crystal  space group  case  lab value  theory  remark  result
Co3Pd  C2/m  -  -  MACE-MPA-0 (machine-learned potential)  -  formation energy 0.07 eV/atom
hcp lanthanum  P6$_3$/mmc, #194  -2.4% [11$\bar{2}$0] uniaxial strain  unstrained La (Fm-3m): volume = 37.03 Å³/atom (diffraction)  r2SCAN+D3(BJ)  -  volume 36.2 Å³/atom
Hf2SeSF4  P4/mmm  -  -  HSE06@PBE  -  computed band gap 2.21 eV
Cd$_3$SeTe$_2$  Imm2, #44  under biaxial strain of +1.5% in the (001) plane  -  PET-OMat-S+D3(BJ) (machine-learned potential)  -  energy relative to the unstrained cell 1.650 meV/atom; mean in-plane stress, positive in tension 0.540 GPa
orthorhombic Ag$_3$Sn  -  -  volume = 18.49 Å³/atom (diffraction)  DFT-PBE  -  volume 19.6 Å³/atom
KO$_3$Ti  P4mm, #99  -  -  DFT (r2SCAN)  -  formation energy -2.45 eV/atom
zinc-blende InSb  F-43m  -  band gap = 0.17 eV (298 K, direct)  PBE0  -  computed band gap 0.84 eV
CoF$_4$Fe  Cmmm, #65  -0.8% [010] uniaxial strain  -  SevenNet-0 (machine-learned potential)  without LO-TO splitting  highest zone-center phonon frequency 456 cm-1
K2Te  P63/mmc  -  -  DFT (LDA)  -  computed smallest direct gap 1.500 eV
Ta3Nb4TiC4  P3m1  -  -  DFT-PBE  -  density of states within about 0.4 eV of the Fermi level 0.479 states/eV per atom
ZrOHCl  Pmm2  -  -  DFT-PBE  -  volume 14.3 Å³/atom
HgS$_2$Zn  P3m1, #156  -  -  DFT-PBE  -  volume 23.4 Å³/atom